compound & symmetry & theory & remark & result & measured \\
\hline
1T-SnS$_{2}$ & - & B3LYP & it relaxed far from the starting structure; of the electrons alone, at long wavelengths & refractive index 2.05; optical birefringence 0.833 & refractive index 2.85 (at 589 nm, middle principal value), size of the birefringence 0.69 (CdI2 type, single crystal, at 690 nm) \\
antifluorite Be2B & Fm-3m & LAK & - & unit-cell edge length a 4.571 Å & a = 4.67 Å (cubic) \\
CsGeB$_{3}$O$_{7}$ & Pna2$_{1}$ & RPBE & - & cell volume per atom 16 Å³ per atom & volume 13.69 Å³/atom (293 K, diffraction) \\
Sr$_{3}$Cu$_{2}$Sc$_{2}$O$_{5}$S$_{2}$ & I4/mmm & r²SCAN & - & cell volume per atom 15 Å³ per atom & volume 15.42 Å³/atom (diffraction) \\